Simulation summary

Crystal & Space group & System & Theory & Volume [Å³/atom] & lab value \\
\hline
rhodochrosite (MnCO3) & - & - & DFT (PBEsol) & 10.0 & volume = 10.29 Å³/atom (295 K, diffraction) \\
Ti5CN4 & #71 & - & GFN1-xTB (tight binding) & 9.3 & - \\
Zn2AsF & #160 & - & DFT (PBEsol) & 16.2 & - \\
Y3In4AlN8 & C222 & - & DFT (PBEsol) & 12.8 & - \\
Ni5PtFe2 & #123 & - & AM05 & 11.2 & - \\
Sn2Fe & #69 & -1% strain applied along the [001] axis & DFT (PBE) & 19.0 & unstrained Sn2Fe (I4/mcm): volume = 18.97 Å³/atom (diffraction) \\
AlB3N4 & #44 & - & rVV10 & 10.3 & - \\
Mn5O8 & #12 & - & DFT (PBE) & 10.6 & volume = 10.42 Å³/atom (diffraction) \\
ordered Hf0.25Ti0.75O2 & #111 & - & DFT (PBEsol) & 10.0 & - \\
Bi2Sb4Se2Te7 & #8 & biaxially strained by -3% in the (100) plane & PBE+D3(BJ) & 29.7 & - \\
ordered BaZr0.5Ti0.5O3 & #123 & relaxed from a Pmm2 structure & MACE-MPA-0 (machine-learned potential) & 14.2 & - \\
Pb2ZrSnO6 & Cm & - & DFT (PBEsol) & 14.1 & - \\